DFT results

In2B4As3Bi3 (P3m1) | mBEEF | calculated energy gap 0.00 eV
intermetallic Pt8Ga (I4/mmm) | DFT-HSE06 | calculated energy gap 0.00 eV
In4P2AsSb (I-4) | DFT-HSE06 | calculated energy gap 0.70 eV
cadmium mercury telluride (CdHg5Te6) (P31m) | r2SCAN0 (remark: doubtful: the k-mesh, or the interpolation on it, may be too coarse) | calculated energy gap 1.11 eV
cobalt nickel boride (CoNiB2) (Pmn21) | DFT-HSE06 | calculated energy gap 0.00 eV
AgScGeO4 (I-4), on the lattice of AgAlGeO4 | DD-RSH-CAM | calculated energy gap 5.23 eV
orthorhombic YInO3 | r2SCAN-L | calculated energy gap 3.08 eV; vs observed: YInO3 (P63cm): band gap = 3.8 eV (powder, diffuse reflectance edge)
intermetallic HfZr2Ag (P4/mmm) | DFT-r2SCAN | calculated energy gap 0.00 eV
cobalt nickel germanide (CoNiGe4) (R-3m) | DFT-HSE06 | calculated energy gap 0.00 eV
intermetallic SrZn3 (R-3m) | DFT-HSE06 | calculated energy gap 0.00 eV
In2AlP2As (Cm), at 1.5 GPa | DFT-HSE06 | calculated energy gap 1.75 eV
PbHg2ZnTeS3 (Pmm2) | DFT-HSE06 | calculated energy gap 1.79 eV
rubidium gold bromide (Rb4AuBr3) (Cmmm) | LDA (VWN) | calculated energy gap 3.21 eV
intermetallic Ni2CuAl5 (Pm) | DFT-HSE06 | calculated energy gap 0.00 eV
gallium telluride (Ga2Te5) (I4/m), +1.2% uniaxial strain along [001] | DFT-HSE06 | calculated energy gap 1.62 eV; vs observed: Ga2Te5 (I4/m): smallest direct gap = 1.36 eV (film, optical absorption corrected for scattering)
lanthanum yttrium molybdenum nitride (LaYMo2N6) (Pm), -1.2% uniaxial strain along [001] | DFT-HSE06 | calculated energy gap 2.26 eV
Ti2TaS5Se (P3m1), at 6 GPa | HSE06+D3(BJ) | calculated energy gap 0.00 eV
tungsten molybdenum sulfide (WMoS4) (P-6m2), +4.5% biaxial strain in the (0001) plane | N12-SX | calculated energy gap 0.44 eV; vs observed: unstrained WMoS4 (alloy, P63/mmc): band gap = 1.4 eV (photoluminescence at ambient conditions)
cadmium zinc oxide (CdZn3O4) (R3m), on the lattice of MgZn3O4 | mBJ | calculated energy gap 1.57 eV; vs observed: CdZn3O4 (alloy, P63mc): band gap = 2.46 eV (film, near-band-edge luminescence)
SrYAl4 (I-4m2) | r2SCAN+SOC | calculated energy gap 0.00 eV
Ga3AlP2Sb2 (Cmm2), +3% uniaxial strain along [001] | B3LYP | calculated energy gap 1.03 eV
Ba2ZrGeO6 (P4/mmm), on the lattice of Ba2ZrSnO6 | DFT-HSE06 | calculated energy gap 2.75 eV
In4GaPAs4 (R3m) | DFT-HSE06 | calculated energy gap 0.52 eV
A15 Mo3Sn, -2% biaxial strain in the (001) plane | DFT-HSE06 | calculated energy gap 0.00 eV